First-principles data

crystal; symmetry; experiment; method; result
AlPt6Sc; P4/mmm; -; r²SCAN; worst-axis ρ_0λ 12.0 ×10⁻¹⁶ Ω m²
PbSr; Cmcm; volume = 35.66 Å³/atom (diffraction); r²SCAN; average volume per atom 36.5 Å^3/atom
Ga3Au2Mg2; C2/m; -; r²SCAN; "R at λ = 450 nm 67 %; R at λ = 550 nm 68 %; R at λ = 633 nm 67 %; R at λ = 650 nm 67 %"
BaSr2PbBr8; Pmmm; -; r²SCAN+rVV10; average volume per atom 34.0 Å^3/atom
Au2Pd4Y; I4/mmm; -; r²SCAN; "L* (CIELAB colour) 78; CIELAB a* 2; b* value 4; C* (CIELAB color) 4"
BaCu(PO4)Cl; P212121; -; r²SCAN; E_f -2.34 eV per atom
Cu4Ca3Si2; C2/m; -; r²SCAN; "average atomic basin volume of calcium from Bader analysis 14.4 Å^3; average atomic basin volume of copper from Bader analysis 21.0 Å^3; average atomic basin volume of silicon from Bader analysis 24.0 Å^3"
Y2GeTe4; C2/m; -; r²SCAN+rVV10; "elastic constant C44 24.3 GPa; elastic constant C55 22.7 GPa; elastic constant C66 21.3 GPa; elastic constant C15 -8.0 GPa; elastic constant C25 0.8 GPa; elastic constant C35 2.9 GPa"
TiTe5; Cmcm; -; r²SCAN+rVV10; "elastic constant C11 85.2 GPa; elastic constant C12 4.9 GPa; elastic constant C13 26.2 GPa; elastic constant C22 31.6 GPa; elastic constant C23 5.6 GPa; elastic constant C33 75.2 GPa"
Au6CuGe; I4/mmm; -; r²SCAN; "free-carrier plasma frequency 6.23 eV; root mean square (RMS) electron velocity on the Fermi surface 9.02 ×10⁵ m/s; resistivity–mean free path product (ρλ) 12.3 ×10⁻¹⁶ Ω m²; ħω_p,min 5.39 eV; ħω_p (max) 6.61 eV; ρ_0λ along the best axis 11.1 ×10⁻¹⁶ Ω m²"
La2Pd4SnGe3; P-4m2; -; r²SCAN; "Ge 4p electron count per atom (filled states) 2.8; occupied Ge 4p band center relative to the Fermi level -3.05 eV"
Ga2Pt4NiSc; P4/mmm; -; r²SCAN; "elastic constant C11 253 GPa; elastic constant C12 173 GPa; elastic constant C13 161 GPa; elastic constant C33 275 GPa; elastic constant C44 63.7 GPa; elastic constant C66 104 GPa"
Ti2LaCaO6; Pc; -; r²SCAN+U; "shear modulus 85.4 GPa; Young's modulus 221 GPa; Poisson ratio 0.30; density ρ 5.18 g/cm3; K 180 GPa; universal anisotropy 0.12"
Sc8As3PSe4; R-3m; -; r²SCAN; "optical absorption per unit volume of a small spherical particle in water between 400 and 700 nm 12 μm²/μm³; optical absorption per unit volume of a small spherical particle in water between 700 and 1350 nm 16 μm²/μm³"
Al2Pt5Ge; Pbam; -; r²SCAN; "absorptive part of the interband relative permittivity at 0.5 eV 49; absorptive part of the interband relative permittivity at 0.75 eV 37; absorptive part of the interband relative permittivity at 1 eV 29; absorptive part of the interband relative permittivity at 1.25 eV 31; absorptive part of the interband relative permittivity at 1.5 eV 30; absorptive part of the interband relative permittivity at 2 eV 21"
SbNS2F6; C2/m; -; r²SCAN+rVV10; "magnitude of C_Q(N) 0.300 MHz; highest N NQR frequency 0.235 MHz; V_zz(S) 15.4 ×10²¹ V/m²; EFG asymmetry parameter η at the S site 0.00; magnitude of C_Q(S) 25.9 MHz; highest S NQR frequency 12.9 MHz"
InYGe; Cmcm; -; r²SCAN; Fermi-level density of states 0.31 per eV per atom
TaHfN; P3m1; -; r²SCAN; Fermi-level density of states 0.20 per eV per atom
TlGeS2; Pnma; -; r²SCAN+rVV10; "m*_DOS (electrons) 1.1 m_e; N_C (300 K) 3.1e+19 cm^-3; energy difference between the first and second conduction bands 0.00 eV; effective mass of holes 0.64 m_e; density of states effective mass of holes 1.2 m_e; valence-band effective DOS at 300 K 3.1e+19 cm^-3"
Sr2Pd7Al12; P-6; -; r²SCAN; "free-carrier plasma frequency 3.56 eV; root mean square (RMS) electron velocity on the Fermi surface 4.85 ×10⁵ m/s; resistivity–mean free path product (ρλ) 21.0 ×10⁻¹⁶ Ω m²; ħω_p,min 2.48 eV; ħω_p (max) 5.07 eV; ρ_0λ along the best axis 11.7 ×10⁻¹⁶ Ω m²"
La2Ca3Sb3O14; C2/m; -; r²SCAN; "worst-axis ρ_0λ 608 ×10⁻¹⁶ Ω m²; spin polarisation of the current -100 %"
Cr3CoY4O12; P-1; -; r²SCAN+U; average volume per atom 10.8 Å^3/atom
Ni2FeLa; R-3m; -; r²SCAN; worst-axis ρ_0λ 58.1 ×10⁻¹⁶ Ω m²
SnRh5Ca2Si2; P4/mbm; -; r²SCAN; average volume per atom 16.5 Å^3/atom
Cr8WTa3; P3m1; -; r²SCAN; "optical absorption per unit volume of a small spherical particle in water between 400 and 700 nm 7.5 μm²/μm³; optical absorption per unit volume of a small spherical particle in water between 700 and 1350 nm 3.3 μm²/μm³"
Zr3Ag; Pm-3n; -; r²SCAN; "optical absorption per unit volume of a small spherical particle in water between 400 and 700 nm 16 μm²/μm³; optical absorption per unit volume of a small spherical particle in water between 700 and 1350 nm 3.2 μm²/μm³"
CrTi3Sn2P6O24; R3; -; r²SCAN+U; spontaneous magnetization 0.099 T
C-type promethium oxide; -; density = 6.85 g/cm³ (C-form (cubic)); r²SCAN; "shear modulus 55.0 GPa; Young's modulus 146 GPa; Poisson ratio 0.32; density ρ 6.68 g/cm3; K 137 GPa; universal anisotropy 0.15"
AgSbTe; C2/m; -; r²SCAN+rVV10; "Te 5s electron count per atom (filled states) 1.9; occupied Te 5s band center relative to the Fermi level -11.55 eV; Te 5p electron count per atom (filled states) 4.5; occupied Te 5p band center relative to the Fermi level -3.04 eV"
ordered W0.5Mo0.5; P21/m; -; r²SCAN; "W 5d partial density of states at the Fermi level per eV per W atom 0.37; Mo 4d partial density of states at the Fermi level per eV per Mo atom 0.43"
Ag3CoF6; Immm; -; r²SCAN+U; "band-gap shift per unit pressure -82.2 meV/GPa; calculated change in band gap per unit volumetric strain 4.53 eV; calculated dE_g^dir/d ln V 3.01 eV; K 55.1 GPa"
Sr2Ir2O7; Fd-3m; -; r²SCAN; "spontaneous magnetization 0.083 T; spin polarization of the density of states at the Fermi level -57 %"